Computed values

According to PBEsol, the point defect Hf(Zr) in ZrMnP (space group Pnma) (12.5% Hf) has an a-axis length of 6.362 Å, a unit cell dimension b of 3.596 Å, a c-axis length of 7.391 Å, an average of the 15 shortest interatomic distances from the doping site of 2.921 Å and a change in average atomic volume of -0.310 %.

At the r²SCAN level, V₂Rh₃ (space group Immm) shows an a-axis length of 2.729 Å, a unit cell dimension b of 3.556 Å, a c-axis length of 13.95 Å, a density ρ of 10.07 g/cc, a mean nearest-neighbor separation of 2.579 Å and a shortest interatomic contact of 2.553 Å.

At the r²SCAN level, the point defect S(C) in Hf₂TlC (space group P6₃/mmc) (25% S) shows an a-axis length of 3.339 Å, a c-axis length of 15.11 Å, an average of the 6 shortest interatomic distances from the doping site of 2.541 Å and a change in average atomic volume of 3.161 %.

At the r²SCAN level, Ca2CoCuN2 (space group Pmmm) shows an a-axis length of 3.539 Å, a unit cell dimension b of 3.695 Å and a c-axis length of 6.898 Å.

At the r²SCAN level, GaNbO4 (space group C2/m) shows an a-axis length of 12.49 Å, a unit cell dimension b of 3.794 Å and a c-axis length of 6.624 Å. Experimentally, it has a = 12.66, b = 3.792, c = 6.615 Å (diffraction, on the paper's own axes).

According to r²SCAN, the point defect Co(Fe) in NaLa₂FeO₆ (space group R3̄) (1 in 4) has an a-axis length of 5.669 Å, a c-axis length of 13.18 Å, an average of the 6 shortest interatomic distances from the doping site of 1.842 Å and a change in average atomic volume of -0.208 %.

At the r²SCAN level, the point defect Au(Ti) in TiPd₂ (space group I4/mmm) (20% Au) shows an a-axis length of 3.241 Å, a c-axis length of 8.754 Å, an average of the 14 shortest interatomic distances from the doping site of 2.924 Å and a change in average atomic volume of 0.690 %.

According to PBEsol, a thin film exposing the (101̄1) face of AlP₃ (about 10 Å thick) has an a-axis length of 7.091 Å, a unit cell dimension b of 7.323 Å, a mean nearest-neighbor separation of 2.274 Å and a thickness d from the bottommost to the topmost atom of 7.528 Å.

At the HSE06 level, diaboleite (H₄Pb₂CuO₄Cl₂) shows an a-axis length of 5.897 Å and a c-axis length of 5.590 Å. In the lab, H4Pb2CuO4Cl2 (P4mm) shows a = 5.84, c = 5.47 Å (diaboleite, single crystal, Weissenberg and Laue X-ray).

According to r²SCAN, Au substituting for Ag (next to 12 Ag) in PtAg4 (space group R-3m) (1 in 28) has an a-axis length of 2.848 Å, a c-axis length of 35.61 Å, an average of the 12 shortest interatomic distances from the doping site of 2.883 Å and a change in average atomic volume of 0.075 %.

At the r²SCAN level, NbRh2Pt (space group P4/mmm) shows an a-axis length of 3.931 Å and a c-axis length of 3.835 Å.

According to HSE06+D3, the point defect As(Sb) in tetradymite-type Sb₂SeTe₂ (7.14% As) has an a-axis length of 4.161 Å, a c-axis length of 30.19 Å, an average of the 6 shortest interatomic distances from the doping site of 2.896 Å and a change in average atomic volume of -0.699 %.

According to PBEsol, MgSe₂ (space group C2/m) has an a-axis length of 6.752 Å, a unit cell dimension b of 4.422 Å, a c-axis length of 5.341 Å, a density ρ of 4.168 g/cc, a mean nearest-neighbor separation of 2.507 Å and a β (conventional cell) of 114.4 degrees.

At the PBEsol level, Fe₆PtPdNi₂ (space group P4mm) shows an a-axis length of 2.649 Å and a c-axis length of 17.08 Å.

At the r²SCAN level, Co5NiCu4 (space group P3m1) shows an a-axis length of 2.481 Å and a c-axis length of 20.76 Å.

At the r²SCAN level, Ba₂CdH₆ (space group I4/mmm) shows an a-axis length of 4.232 Å and a c-axis length of 14.94 Å.